rhenium sulfide selenide (ReSeS) (P3̄m1) by r2SCAN+D3(BJ) → formation energy -0.3 eV/atom
Ga₄Sb₃N (P4̄3m) by r²SCAN (remark: doubtful) → density of states N(E) averaged over approximately E_F ± 0.2 eV 0.368 states/eV per atom
WSTe (Cm) by optB88-vdW → calculated bandgap energy 0.9 eV
zinc-blende mercury selenide (F4̄3m), 2 GPa by PBE (remark: without LO-TO splitting) → maximum zone-center phonon frequency (no LO-TO splitting) 124 1/cm; vs measured: HgSe (F-43m) at ambient pressure: highest zone-centre phonon = 133 cm⁻¹ (90 K, Raman scattering)
AgAuS (Cmcm) by SevenNet-0 (machine-learned potential) → lowest Γ-point phonon frequency excluding acoustic modes (imaginary reported as negative) 19.53 1/cm
SnSi4 (R3m), +1.5% biaxial strain in the (0001) plane, other dimensions held by MACE-MPA-0 (machine-learned potential) → strain energy per atom 5.573 meV/atom, avg. in-plane stress (+ = tension) 2.493 GPa
Mo₄IrPt₂Ag (Pmm2), +0.75% (001) biaxial strain by r²SCAN → largest Ir–ligand distance in the first coordination shell 2.788 Å, out-of-plane strain normal to (001) -0.544 %
CoFe₃B₄ (Pm) by revPBE → net spin moment 0.4 μB per atom